Within r²SCAN, In$_\text{Cd}$ in ordered Cd$_{0.5}$Zn$_{0.5}$O (Pmn2$_1$, No. 31) (25% In substitution) is found to have a calculated largest energy gap near the Fermi level of 0.419 eV and a calculated HOMO-LUMO energy gap ΔE$_{HL}$ of 0.000 eV.

Within HSE03, neutral Ge$_\text{Sn}$ in ordered Sn$_{0.5}$Ge$_{0.5}$O (P4/nmm, No. 129) (32-atom simulation cell, -0.75% equibiaxial strain parallel to (001)) is found to have a calculated largest energy gap near the Fermi level of 1.345 eV and a calculated HOMO-LUMO energy gap ΔE$_{HL}$ of 1.345 eV.

As$_2$Ge$_2$Te$_5$ (P$\bar{3}$m1, No. 164) was studied in vdW-DF, where its calculated largest energy gap near the Fermi level equals 0.266 eV and its calculated HOMO-LUMO energy gap ΔE$_{HL}$ equals 0.266 eV.

Within HSEsol, Bi$_\text{Ge}$ in ordered Ge$_{0.5}$Si$_{0.5}$O$_2$ (Cmmm, No. 65) (1 of 4 replaced) (remark: doubtful) is found to have a calculated largest energy gap near the Fermi level of 1.727 eV, a net μ$_{spin}$ per cell of 0.000 μB and a highest spin moment of any atom of 0.000 μB.

gamma-germanium(IV) nitride was studied in GGA-PBEsol, where its calculated largest energy gap near the Fermi level equals 2.186 eV and its calculated HOMO-LUMO energy gap ΔE$_{HL}$ equals 2.186 eV.

In experiments on Al0.2In0.8P (P63mc), the band gap is 1.8 eV (nanostructure, 300 K, broad cathodoluminescence peak assigned to the shell). Within GGA-PBEsol, As substituting for P (next to 4 In) in In4AlP5 (I-4) (1 in 15) is found to have a calculated largest energy gap near the Fermi level of 0.976 eV and a calculated HOMO-LUMO energy gap ΔE$_{HL}$ of 0.976 eV.

Measurements on undoped NiO (R-3m) find a band gap of 4.0 eV (powder, O K-edge x-ray emission and absorption). Within GGA-PBEsol, neutral Va$_\text{O}$ in nickel monoxide (R$\bar{3}$m, No. 166) (calculated in a cell of 28 atoms) is found to have a calculated largest energy gap near the Fermi level of 0.331 eV and a calculated HOMO-LUMO energy gap ΔE$_{HL}$ of 0.331 eV.

Te substituting for As (site 2 of 2) in Al6As4SbP (C222) (25% Te) was studied in LDA, where its calculated largest energy gap near the Fermi level equals 0.750 eV and its calculated HOMO-LUMO energy gap ΔE$_{HL}$ equals 0.000 eV.

When HfSiO4 (amorphous) is measured, the band gap is 6.0 eV. hafnium orthosilicate (Cmmm, No. 65) was studied in GGA-PBEsol, where its calculated largest energy gap near the Fermi level equals 1.851 eV and its calculated HOMO-LUMO energy gap ΔE$_{HL}$ equals 1.851 eV.

Cd$_8$HgS$_2$Se$_{10}$Zn$_3$ (P1, No. 1) was studied in PBEsol0, where its calculated largest energy gap near the Fermi level equals 2.041 eV and its calculated HOMO-LUMO energy gap ΔE$_{HL}$ equals 2.041 eV.

Within GGA-PBEsol, neutral Va$_\text{O}$ (site 2 of 2) in Rb$_2$KTaO$_8$ (rubidium potassium tantalum oxide) (I$\bar{4}$2m, No. 121) (calculated in a cell of 24 atoms) is found to have a calculated largest energy gap near the Fermi level of 3.169 eV and a calculated HOMO-LUMO energy gap ΔE$_{HL}$ of 3.169 eV.

Al$_\text{Si}$ (site 1 of 2) in O$_8$ScSi$_2$Ta (I$\bar{4}$m2, No. 119) (16.7% Al substitution) was studied in GGA-PBE (remark: doubtful: the moment doesn't fit the electron count, so bands are partly filled on this k-mesh), where its calculated largest energy gap near the Fermi level equals 3.399 eV and its calculated HOMO-LUMO energy gap ΔE$_{HL}$ equals 0.000 eV.